AgSe3I (Pmna): theory against experiment

### Volume
| source | value | notes |
|---|---|---|
| measured | 28.29 Å³/atom | diffraction |
| r2SCAN+rVV10 | 28.5 Å³/atom | calculated |